Simulation summary

Within r2SCAN+rVV10, CuPb₂O₂Cl₂ (I4/mmm) is found to have a crystal density of 7.70 g/cm^3, an E_hull (compound itself excluded from the hull) of 29 meV per atom and an E_coh per atom of 3.89 eV atom⁻¹.
AuLaAs (P4/nmm) was studied in r2SCAN, where its formation energy equals -0.96 eV atom⁻¹.
Within PBE0, WCaBa₂O₆ (Fm-3m) is found to have a calculated smallest direct gap of 5.12 eV, a crystal density of 6.68 g/cm^3 and an E_hull (compound itself excluded from the hull) of -63 meV per atom. Experiment gives WCaBa2O6 (I4/m) an optical gap of 3.6 eV (at room temperature, from the onset of optical absorption).
Within PBE, brucite (MgO₂H₂) (P-3m1) is found to have a formation energy of -1.72 eV atom⁻¹. Measurements on it find a formation enthalpy of -924.7 kJ/mol, or -1.917 eV/atom (trigonal, 298 K).
TiAgRbTe₃ (P2₁/m) was studied in r2SCAN+rVV10, where its rigidity modulus equals 15 GPa and its E equals 39 GPa.
Within r2SCAN, SnNaN (P6₃mc) is found to have a volume per atom of 17.4 Å3/atom. In experiments on SnNaN (P63mc), the volume is 17.44 Å³/atom (220 K, diffraction).
YSc3O5 (Cmcm) was studied in PBE, where its magnetic moment per atom equals 0.00 Bohr magnetons per atom.
CrAgO₂ (C2/m) was studied in PBEsol, where its volume per atom equals 11.5 Å3/atom. In the lab, CrAgO2 (R-3m) shows a volume of 11.90 Å³/atom (diffraction).
Within r2SCAN+U, RuMnF₆ (R-3) is found to have a magnetic moment per atom of 0.00 Bohr magnetons per atom.
NiCoFe₂ (Fm-3m) was studied in PBE, where its magnetic moment per atom equals 2.01 Bohr magnetons per atom.
Within r2SCAN, Ni₂EuGe₂ (I4/mmm) is found to have a K0 of 95 GPa.
Within r2SCAN, Hf3PbC2 (P63/mmc) is found to have a K0 of 161 GPa.
TaLiSiO₅ (C2/c) was studied in r2SCAN, where its formation energy equals -2.98 eV atom⁻¹.
CdMgSiS₄ (I-4) was studied in HSE06, where its calculated bandgap equals 3.89 eV.
MgCsAs (P4/nmm) was studied in r2SCAN+rVV10, where its crystal density equals 4.25 g/cm^3 and its E_coh per atom equals 2.74 eV atom⁻¹.
Within revPBE+D3, SiH3F (P21/c) is found to have a magnetic moment per atom of 0.00 Bohr magnetons per atom.